As measured, MnPSe3 (R-3) has a band gap of 2.29 eV (295 K, optical transmission). MnPSe3 in R-3 (on the r2SCAN+rVV10 structure) was studied in r2SCAN0, where its calculated bandgap equals 3.4 eV.
Within vdW-DF2, KFeO₂ in Pbca is found to have a calculated bandgap of 1.6 eV.
In the lab, Cd3P2 (P42/nmc) shows a band gap of 0.5 eV. Within TASK, alpha-Cd₃P₂ in P4₂/nmc (single point on the r2SCAN geometry) is found to have a calculated bandgap of 1.1 eV.
In the lab, Cu2ZnGeS4 (I-4) shows a band gap of 2.25 eV (single crystal, spectroscopic ellipsometry at room temperature). kesterite Cu₂ZnGeS₄ in I-4 was studied in HSE06, where its calculated bandgap equals 2.0 eV.
Experiment gives BaPd(IO3)4 (P1) a band gap of 1.97 eV (UV-vis diffuse reflectance). Within revPBE+D3, BaPd(IO₃)₄ in P1 is found to have a calculated bandgap of 1.9 eV.
Experiment gives LuVO4 (I41/amd) a band gap of 3.87 eV (luminescence excitation spectra). zircon-type LuVO₄ in I4₁/amd was studied in r2SCAN, where its calculated bandgap equals 3.3 eV.
In the lab, ZnSnAs2 (I-42d) shows a band gap of 0.7 eV. Within r2SCANh, chalcopyrite ZnSnAs₂ is found to have a calculated bandgap of 0.8 eV.
Experiment gives PbF2 (Fm-3m) a band gap of 5.0 eV (cubic). Within G₀W₀@r2SCAN, PbF2 in Fm-3m (on the r2SCAN structure) is found to have a calculated bandgap of 7.1 eV.
TlBiTe₂ in R-3m (geometry: r2SCAN-rVV10) was studied in HISS, where its calculated bandgap equals 0.8 eV.
La₂ZrS₅ in Pnma (single point on the r2SCAN geometry) was studied in an optimally tuned hybrid with spin-orbit coupling, where its calculated bandgap equals 2.0 eV.
Ag₂MoI₄O₁₄ in C2/c (single point on the r2SCAN geometry) was studied in TASK, where its calculated bandgap equals 2.3 eV.
Experimentally, CoBr2 (P-3m1) has a band gap of 3.0 eV (film, 1 layer, scanning tunnelling spectroscopy). Within HSE06, CoBr₂ in P-3m1 (at the r2SCAN+U+rVV10 geometry) is found to have a calculated bandgap of 3.5 eV.
Within HISS, CsNbB₂O₆ in Pmn2₁ (single point on the r2SCAN geometry) is found to have a calculated bandgap of 5.6 eV.
Experimentally, Ba0.6Sr0.4TiO3 (alloy, Pm-3m) has an optical gap of 3.1 eV (ceramic, UV-vis absorption). Within PBE0, Ba₃Sr₂Ti₅O₁₅ in C2/m is found to have a calculated bandgap of 4.0 eV.
In experiments on SbO2 (Pna21), the band gap is 3.26 eV (powder, UV-vis absorption at room temperature). SbO₂ in Pna2₁ was studied in r2SCAN0, where its calculated bandgap equals 4.5 eV.
Measurements on CaSiN2 (Pbca) find an optical gap of 4.16 eV (orthorhombic, approximate value, diffuse reflection spectrum). α-CaSiN₂ (single point on the r2SCAN geometry) was studied in DD-r2SCANH, where its calculated bandgap equals 5.6 eV.
As measured, In6S7 (P21/m) has a band gap of 0.93 eV (optical band-edge spectroscopy). Within B3LYP, In6S7 in P21/m is found to have a calculated bandgap of 1.6 eV.
Experiment gives Tl2TeI6 (P21/c) an optical gap of 1.47 eV (optical). Tl₂TeI₆ in P2₁/c was studied in HSE06, where its calculated bandgap equals 2.2 eV.
Measurements on Ru2TiSi (Fm-3m) find a band gap of 0.24 eV (polycrystal). full-Heusler Ru₂TiSi was studied in r2SCAN0, where its calculated bandgap equals 1.5 eV.
Within HSEsol, RbTbSe2 in R-3m (remark: 4f levels left out) is found to have a calculated bandgap of 2.6 eV.
Measurements on PbBiO2Cl (Cmcm) find an optical gap of 2.45 eV (at an unstated temperature, by diffuse reflectance, on a powder). Within HSE06, perite PbBiO₂Cl is found to have a calculated bandgap of 3.2 eV.
Within PBE, phase II CsNO₃ is found to have a calculated bandgap of 3.4 eV.
In experiments on KYbSiS4 (monoclinic), the band gap is 2.34 eV (single crystal). KYbSiS4 in P21 (on the r2SCAN structure) was studied in B3LYP, where its calculated bandgap equals 1.8 eV.
Within B3LYP, Ba9SrTi10O30 in P4 is found to have a calculated bandgap of 3.7 eV.